Calculated properties

| formula | space group | case | theory | result | experiment |
|---|---|---|---|---|---|
| tungstenite (tungsten disulphide) | P6_3/mmc, No. 194 | - | rVV10 | minimum optical phonon frequency ω_min at the Γ point (imaginary modes negative) 23.97 cm⁻¹ | - |
| orthorhombic Cu6Ni2Pt3Co | Pmm2, No. 25 | +1.2% biaxial strain parallel to (100) | EAM (force field) | V/N 11.9 Å³ per atom | - |
| tetragonal WTiO5 | I4mm, No. 107 | - | PET-OMAD-S (machine-learned potential) | V/N 17.4 Å³ per atom | - |
| rock-salt RbCl | Fm-3m | - | r²SCAN | unit-cell edge length a 6.614 Å; mass density 2.776 g/cc; average nearest-neighbour interatomic distance 3.307 Å | a = 6.6 Å, density = 2.76 g/cm³ (NaCl type) |
| Sr2Co2O5 | P4/mmm | spins alternating (100) planes | GGA-PBEsol | density of electronic states g(E) within roughly 0.2 eV on either side of the Fermi level 1.037 states/eV per atom; spin polarization around the Fermi energy 12.75 %; largest local spin magnetic moment μ_spin 2.038 μ_B; E − E(FM start) 203.9 meV per Co atom | SrCoO2.5 (Ima2): ordered moment = 3.12 μB (for Co, give or take 0.13, the larger of two, on the octahedral site, at 10 K, by neutron diffraction, on a powder) |
| SnGeSeTe | - | sheet, -0.8% uniaxial strain in its plane, at right angles to a shortest lattice vector | GGA-PBEsol | computed VBM–CBM gap 0.70 eV | - |
| spinel Lu2MgS4 | - | +1.2% biaxial strain parallel to (001) | GGA-PBEsol | E_strained − E_unstrained 1.489 meV/atom; average of the two in-plane principal stresses (tension taken as positive) 0.882 GPa | - |
| monoclinic Ag2H2OS | Pm, No. 6 | fixed Na2H2OS cell | GGA-PBEsol | computed VBM–CBM gap 0.00 eV | - |